DFT results

Ba3WO6 (tribarium tungstate) in No. 148, (0001) biaxial strain, ε = -0.8% by CHGNet 0.3.0 (machine-learned potential) => volume 19 Å³/atom
IrSi (iridium monosilicide) in No. 198 by PET-OMat-S (machine-learned potential) => volume 14 Å³/atom [measured: IrSi (Pnma): volume = 13.99 Å³/atom (diffraction)]
GaB4P5 in No. 8 by PBE => volume 13 Å³/atom
La2NiTiS6 in No. 225 by MACE-MPA-0 (machine-learned potential) => volume 20 Å³/atom
Ca2GaSb in No. 38 by PET-OMAD-S (machine-learned potential) => volume 27 Å³/atom
wurtzite aluminum arsenide in No. 186 by PET-MAD-S 1.6 (machine-learned potential) => volume 23 Å³/atom [measured: AlAs (F-43m): volume = 22.67 Å³/atom (diffraction)]
Cu (copper) in No. 225 by GFN1-xTB (tight binding) => volume 14 Å³/atom [measured: volume = 11.81 Å³/atom (diffraction)]
ordered InP0.75As0.25 in No. 8 by GFN1-xTB (tight binding) => volume 27 Å³/atom
FeGa2Te4 in No. 111, at 1.5 GPa by MACE-MPA-0 (machine-learned potential) => volume 30 Å³/atom
IrCoNi2Si4 in No. 6 by PBE => volume 13 Å³/atom
ordered Ge0.625Si0.375 in No. 8, ε_[100] = +3%, uniaxial by PBEsol => volume 22 Å³/atom
ordered Mo0.5W0.5S2 in No. 187, at 1 GPa by PBE+D3(BJ) => volume 17 Å³/atom
Si2GeC in No. 115, ε_[110] = -1.6%, uniaxial by PBEsol => volume 15 Å³/atom
Ba2SrTi3O9 in No. 65 by PBE => volume 13 Å³/atom
AgCu3O2 in No. 64 by PBEsol => volume 14 Å³/atom
HInO2 in No. 31, at 10 GPa by PBE => volume 10 Å³/atom [measured: HInO2 (Pmn21) at ambient pressure: volume = 9.80 Å³/atom (diffraction)]
NaCl-type scandium monoselenide by PBE => volume 21 Å³/atom [measured: volume = 20.09 Å³/atom (diffraction)]
EuFeTi2O6 in No. 225, at 12 GPa by PET-OMat-S (machine-learned potential) => volume 11 Å³/atom
MnCu2Nb2O8 in C2/c by PBE+U => volume 12 Å³/atom
AuZn in P63/mmc by AM05 => volume 18 Å³/atom [measured: AuZn (Pm-3m): volume = 16.23 Å³/atom (diffraction)]
orthorhombic magnesium germanium nitride in No. 33 by PBE+D3 => volume 12 Å³/atom
ZnTiCO in R3m by r2SCAN => volume 12 Å³/atom
CuPt-ordered InAs0.5Sb0.5, (10-10) biaxial strain, ε = -1% by PBEsol => volume 31 Å³/atom
TiNiAl in No. 38, ε_[010] = +1%, uniaxial by LDA => volume 13 Å³/atom